First-principles data

Q: What does PET-OMAD-S (machine-learned potential) give for ordered Sn0.5Ge0.5Se0.5Te0.5 (R3m)?
A: The formation energy is -0.26 eV atom⁻¹.

Q: What does PBEsol give for Zn5CdS4TeSe (Cm)?
A: The conduction-band effective mass is 0.13 m_0.

Q: What does PBE+D4 give for zinc-blende cadmium selenide(110) surface (4.3 Å film)?
A: The ionization energy is 5.71 eV.
Experimentally, CdSe (phase not stated) has an ionisation energy of 6.62 eV (single crystal, (110) face, 1x1 surface).

Q: What does PW91 give for LaSbTe(100) surface (P4/nmm) (11.1 Å film) (remark: doubtful)?
A: The density of states within about 0.2 eV of the Fermi energy is 0.511 states/eV per atom.

Task: estimate the MACE-MPA-0 (machine-learned potential) result for the C_{i}[0] defect in Sn3Sc (P6_3/mmc) (24-atom cell, Sc-rich).
Answer: E_form 1.56 eV

Q: What does PBEsol give for the V_{Ta}[0] defect (site 1 of 3) in ordered Ta0.5Nb0.5C (P3) (36-atom cell)?
A: The density of states within about 0.4 eV of the Fermi energy is 0.340 states/eV per atom.

Q: What does r2SCAN+rVV10 give for SnBiSbTe4 (R3m)?
A: The calculated energy gap is 0.42 eV.

Task: estimate the PBEsol result for the In_{Cd} defect in ordered Cd0.25Hg0.5Zn0.25Te (I-4) (1 in 4).
Answer: ΔE_sub 0.70 eV

Task: estimate the PET-OMAD-S (machine-learned potential) result for wurtzite aluminum nitride.
Answer: atomic volume 10.5 Å3/atom
As measured, it has a volume of 10.43 Å³/atom (diffraction).

Task: estimate the HSE06 result for a two-dimensional (2D) nanosheet of GeBiInSe4.
Answer: ionization energy 6.04 eV

Task: estimate the PBE result for ordered GaP0.6As0.4(11-20) surface (R3m) (7.9 Å film).
Answer: electron affinity (EA) 4.00 eV

Q: What does r2SCAN give for the S_{Te}[0] defect in ordered PbS0.5Te0.5 (R-3m) (28-atom cell, from the pure elements)?
A: The E_form is -0.20 eV.

Task: estimate the PBE result for the (11-20) surface of AlBN2 (R3m) (4.3 Å film).
Answer: surface energy γ 1.57 J/m^2

Q: What does PET-OMAD-S (machine-learned potential) give for rock-salt aluminum arsenide (Fm-3m)?
A: The atomic volume is 18.0 Å3/atom.
When AlAs (F-43m) is measured, the volume is 22.67 Å³/atom (diffraction).

Task: estimate the MACE-MPA-0 (machine-learned potential) result for ordered Ge0.5SiSn0.5C(11-20) surface (P3m1) (7.0 Å film).
Answer: surface energy γ 0.88 J/m^2

Q: What does SCAN give for Sn substituting for Bi in CdGeBi2 (P-4m2) (25% Sn)?
A: The density of states within about 0.4 eV of the Fermi energy is 0.408 states/eV per atom.

Task: estimate the r2SCAN+rVV10 result for B substituting for N (site 3 of 4) in Zr8CN7 (C2/m) (7.14% B).
Answer: density of states within about 0.4 eV of the Fermi energy 0.293 states/eV per atom

Task: estimate the PBE result for GaAlAsBi(11-20) surface (R3m) (6.5 Å film).
Answer: WF 4.57 eV

Task: estimate the rSCAN result for a neutral O vacancy (site 3 of 4) in W2ReO9 (Cmmm) (24-atom cell) (remark: doubtful).
Answer: density of states within about 0.4 eV of the Fermi energy 0.295 states/eV per atom

Q: What does LDA give for CuAg2Co (P4mm)?
A: The density of states within about 0.2 eV of the Fermi energy is 0.945 states/eV per atom, the average electron speed at the Fermi level is 2.752 10⁵ m/s, the degree of spin polarisation around E_F is -71.53 % and the maximum site-projected spin moment is 1.516 Bohr magnetons.

Task: estimate the PBEsol result for wurtzite tin carbide(11-20) surface (7.1 Å film, hydrogen-capped).
Answer: ionization energy 4.76 eV

Q: What does r2SCAN+D4 give for a (11-20) film of InGaAlAs3 (about 8 Å thick (on the ordered crystal's own axes), with Sb for the outermost As)?
A: The ionization energy is 5.19 eV.

Task: estimate the vdW-DF-cx result for the O_{i}[0] defect in In2CO (R3m) (28-atom cell).
Answer: density of states within about 0.4 eV of the Fermi energy 0.185 states/eV per atom

Q: What does PET-OMAD-S (machine-learned potential) give for the Ta_{W} defect (site 3 of 3) in ordered W0.75Mo0.25O3 (P4) (1 in 6)?
A: The ΔE_sub is -0.82 eV.

Task: estimate the HSEsol result for WTiO5(100) surface (Pmn2_1) (9.5 Å film).
Answer: ionization energy 7.65 eV

Q: What does PBEsol give for the P_{S} defect (next to 2 In and 1 Sn) in In4SnS8 (stannum indium sulfide) (R3m) (1 in 16)?
A: The total spin magnetic moment of the cell is 1.074 Bohr magnetons and the maximum site-projected spin moment is 0.241 Bohr magnetons.

Q: What does PBE give for the Ga_{Si} defect in zinc-blende Si0.5Ge0.5 (6.25% Ga)?
A: The lattice constant a is 5.622 Å, the average distance from the dopant site to its 4 nearest neighbors is 2.464 Å and the relative variation of the volume per atom is 0.506 %.

Task: estimate the HSE06@PBE result for Ga2InN3(100) surface (Cmc2_1) (5.0 Å film).
Answer: electron affinity (EA) 4.52 eV

Task: estimate the PET-OMAD-S (machine-learned potential) result for Al2NP (P3m1) (remark: without LO-TO splitting).
Answer: highest optical phonon frequency at Γ 656 cm⁻¹

Q: What does AM05 give for Ge3C (R3m)?
A: The density of states within about 0.4 eV of the Fermi energy is 0.144 states/eV per atom.

Task: estimate the PBEsol result for the Fe_{Ga} defect in wurtzite gallium arsenide (1 in 18) (remark: doubtful: the moment doesn't fit the electron count, so bands are partly filled on this k-mesh).
Answer: total spin magnetic moment of the cell 4.212 Bohr magnetons and maximum site-projected spin moment 2.976 Bohr magnetons

Task: estimate the HSE03 result for a sheet of NbSSe (remark: doubtful: this k-mesh is coarse for a metal).
Answer: WF 5.22 eV